{"compound": "PuSi", "space_group": "Pnma", "method": "DFT-PBEsol", "lattice parameter along the a axis [angstrom]": 7.813, "b [angstrom]": 3.810, "unit-cell parameter c [angstrom]": 5.622, "density [g/cm³]": 10.80, "mean nearest-neighbor separation [angstrom]": 2.673, "minimum distance from Pu to any other atom [angstrom]": 2.942, "expt.": "a = 7.933, b = 3.847, c = 5.727 Å (diffraction, on the paper's own axes), density 10.15 g/cm³ (FeB type, X-ray density)"}
{"compound": "CuAgN2C2O2", "space_group": "P-1", "method": "r²SCAN+D3(BJ)", "lattice parameter along the a axis [angstrom]": 3.954, "b [angstrom]": 5.420, "unit-cell parameter c [angstrom]": 5.543, "density [g/cm³]": 3.822, "mean nearest-neighbor separation [angstrom]": 1.417}
{"compound": "CuSn2Te3", "space_group": "Immm", "system": "+3.6% uniaxial strain along [100]", "method": "DFT (r2SCAN)", "lattice parameter along the a axis [angstrom]": 4.377, "b [angstrom]": 6.118, "unit-cell parameter c [angstrom]": 12.56, "density [g/cm³]": 6.749, "mean nearest-neighbor separation [angstrom]": 2.968, "d_min(Sn–first shell) [angstrom]": 3.077}
{"compound": "β-SSn", "space_group": "Cmcm", "system": "-0.8% uniaxial strain along [010]", "method": "r²SCAN+rVV10", "lattice parameter along the a axis [angstrom]": 4.070, "b [angstrom]": 11.47, "unit-cell parameter c [angstrom]": 4.069, "density [g/cm³]": 5.272, "mean nearest-neighbor separation [angstrom]": 2.572, "d_min(Sn–first shell) [angstrom]": 2.572, "expt.": "unstrained SSn (herzenbergite, Pnma): density 5.197 g/cm³ (calculated from cell, X-ray)"}
{"compound": "In4Ga4SeSTe6", "space_group": "Pm", "method": "DFT-PBEsol", "lattice parameter along the a axis [angstrom]": 7.183, "b [angstrom]": 4.168, "unit-cell parameter c [angstrom]": 13.71, "density [g/cm³]": 6.642, "mean nearest-neighbor separation [angstrom]": 2.872, "conventional unit cell angle β [°]": 100.3}
{"compound": "Al2GaP3", "space_group": "P3m1", "method": "DFT-PBEsol", "lattice parameter along the a axis [angstrom]": 3.861, "unit-cell parameter c [angstrom]": 9.457, "density [g/cm³]": 2.945, "mean nearest-neighbor separation [angstrom]": 2.363}
{"compound": "Ir4Ni", "space_group": "C2/m", "system": "at 8 GPa", "method": "DFT-PBEsol", "lattice parameter along the a axis [angstrom]": 4.626, "b [angstrom]": 2.672, "unit-cell parameter c [angstrom]": 10.77, "density [g/cm³]": 20.86, "mean nearest-neighbor separation [angstrom]": 2.593, "mean Ni-site bond distance (CN = 12) [angstrom]": 2.606}
{"compound": "AuPd2Te6", "space_group": "P-31m", "system": "-2.4% biaxial strain in the (0001) plane", "method": "DFT (r2SCAN)", "lattice parameter along the a axis [angstrom]": 6.960, "unit-cell parameter c [angstrom]": 5.335, "density [g/cm³]": 8.721, "mean nearest-neighbor separation [angstrom]": 2.721, "d_min(Au–first shell) [angstrom]": 2.803, "longest Au bond length in the first coordination shell [angstrom]": 2.803}
{"compound": "Sc3HfN4", "space_group": "Cmmm", "system": "-3% uniaxial strain along [001]", "method": "DFT (r2SCAN)", "lattice parameter along the a axis [angstrom]": 6.417, "b [angstrom]": 9.059, "unit-cell parameter c [angstrom]": 3.089, "density [g/cm³]": 6.832, "mean nearest-neighbor separation [angstrom]": 2.222, "d_min(N–first shell) [angstrom]": 2.206}
{"compound": "AlGaO3", "space_group": "Cmcm", "method": "DFT-PBEsol", "lattice parameter along the a axis [angstrom]": 2.717, "b [angstrom]": 9.155, "unit-cell parameter c [angstrom]": 7.071, "density [g/cm³]": 5.464, "mean nearest-neighbor separation [angstrom]": 1.928}
{"compound": "Nb2O6Sc", "space_group": "P21/c", "method": "DFT (r2SCAN)", "lattice parameter along the a axis [angstrom]": 7.885, "b [angstrom]": 4.774, "unit-cell parameter c [angstrom]": 5.697, "density [g/cm³]": 5.072, "mean nearest-neighbor separation [angstrom]": 1.985, "conventional unit cell angle β [°]": 93.92}
{"compound": "GaNi5Se2", "space_group": "I4/mmm", "system": "-2% biaxial strain in the (001) plane", "method": "r²SCAN+rVV10", "lattice parameter along the a axis [angstrom]": 3.478, "unit-cell parameter c [angstrom]": 18.68, "density [g/cm³]": 7.661, "mean nearest-neighbor separation [angstrom]": 2.338, "d_min(Ga–first shell) [angstrom]": 2.459, "longest Ga bond length in the first coordination shell [angstrom]": 2.505}
{"compound": "chalcopyrite CuInS2", "system": "at 6 GPa", "method": "hybrid DFT (HSE06)", "lattice parameter along the a axis [angstrom]": 5.401, "unit-cell parameter c [angstrom]": 10.95, "density [g/cm³]": 5.042, "mean nearest-neighbor separation [angstrom]": 2.312, "d_min(S–first shell) [angstrom]": 2.272, "longest S bond length in the first coordination shell [angstrom]": 2.432, "expt.": "CuInS2 (chalcopyrite, I-42d) at ambient pressure: a = 5.528, c = 11.08 Å (298 K), density 4.75 g/cm³"}
{"compound": "rocksalt BrK", "space_group": "Fm-3m", "system": "-3% uniaxial strain along [111]", "method": "DFT-PBEsol", "lattice parameter along the a axis [angstrom]": 6.540, "density [g/cm³]": 2.829, "mean nearest-neighbor separation [angstrom]": 3.270, "d_min(Br–first shell) [angstrom]": 3.270, "longest Br bond length in the first coordination shell [angstrom]": 3.270, "average lateral strain [%]": 1.096, "expt.": "unstrained BrK (Fm-3m): a = 6.59 Å (298 K), density 2.76 g/cm³ (single crystal, 300 K)"}
{"compound": "As5Hf2PY4", "space_group": "Cm", "method": "DFT (r2SCAN)", "lattice parameter along the a axis [angstrom]": 20.80, "b [angstrom]": 3.974, "unit-cell parameter c [angstrom]": 6.884, "density [g/cm³]": 6.917, "mean nearest-neighbor separation [angstrom]": 2.776, "conventional unit cell angle β [°]": 109.3}
{"compound": "HfMo2CrN4", "space_group": "P3m1", "method": "DFT (r2SCAN)", "lattice parameter along the a axis [angstrom]": 2.938, "unit-cell parameter c [angstrom]": 10.97, "density [g/cm³]": 9.684, "mean nearest-neighbor separation [angstrom]": 2.163}
{"compound": "CdHgTe4Zn2", "space_group": "Pm", "system": "+2.4% biaxial strain in the (001) plane", "method": "hybrid DFT (HSE06)", "lattice parameter along the a axis [angstrom]": 7.572, "b [angstrom]": 4.586, "unit-cell parameter c [angstrom]": 7.601, "density [g/cm³]": 6.003, "mean nearest-neighbor separation [angstrom]": 2.734, "d_min(Te–first shell) [angstrom]": 2.702}
{"compound": "C28H20F4N6", "space_group": "P21/m", "system": "at 3 GPa", "method": "rVV10", "lattice parameter along the a axis [angstrom]": 6.155, "b [angstrom]": 22.75, "unit-cell parameter c [angstrom]": 7.882, "density [g/cm³]": 1.693, "mean nearest-neighbor separation [angstrom]": 1.194, "volume change [%]": -12.86, "expt.": "C28H20F4N6 (P21/m): a = 6.585, b = 22.91, c = 8.31 Å (single crystal, 100 K, synchrotron single-crystal X-ray diffraction, on the paper's own axes)"}
{"compound": "O2S", "space_group": "Aea2", "method": "rev-vdW-DF2", "lattice parameter along the a axis [angstrom]": 5.936, "b [angstrom]": 5.786, "unit-cell parameter c [angstrom]": 6.033, "density [g/cm³]": 2.053, "mean nearest-neighbor separation [angstrom]": 1.453, "expt.": "a = 6.07, b = 5.94, c = 6.14 Å (143 K, diffraction, on the paper's own axes); O2S (phase not stated): density 1.928 g/cm³ (82 K)"}
{"compound": "C3HITe3", "space_group": "P21/c", "system": "at 4 GPa", "method": "r²SCAN+D3(BJ)", "lattice parameter along the a axis [angstrom]": 3.993, "b [angstrom]": 11.39, "unit-cell parameter c [angstrom]": 14.64, "density [g/cm³]": 5.461, "mean nearest-neighbor separation [angstrom]": 1.724, "avg. 1NN shell distance (I site) [angstrom]": 2.132}
{"compound": "IrPtSi2Sr2", "space_group": "P-4m2", "method": "DFT (r2SCAN)", "lattice parameter along the a axis [angstrom]": 4.041, "unit-cell parameter c [angstrom]": 9.049, "density [g/cm³]": 6.951, "mean nearest-neighbor separation [angstrom]": 2.684, "d_min(Sr–first shell) [angstrom]": 3.200, "longest Sr bond length in the first coordination shell [angstrom]": 3.440}
{"compound": "AsCuGa2Se2", "space_group": "I-4m2", "method": "DFT (r2SCAN)", "lattice parameter along the a axis [angstrom]": 3.966, "unit-cell parameter c [angstrom]": 16.92, "density [g/cm³]": 5.439, "mean nearest-neighbor separation [angstrom]": 2.420}
{"compound": "AlGaTe2", "space_group": "Cm", "method": "HSE06+D3", "lattice parameter along the a axis [angstrom]": 7.073, "b [angstrom]": 12.25, "unit-cell parameter c [angstrom]": 8.961, "density [g/cm³]": 4.681, "mean nearest-neighbor separation [angstrom]": 2.565, "conventional unit cell angle β [°]": 105.3}
{"compound": "Ag4SnSr", "space_group": "F-43m", "method": "DFT-PBEsol", "lattice parameter along the a axis [angstrom]": 7.917, "density [g/cm³]": 8.537, "mean nearest-neighbor separation [angstrom]": 2.959}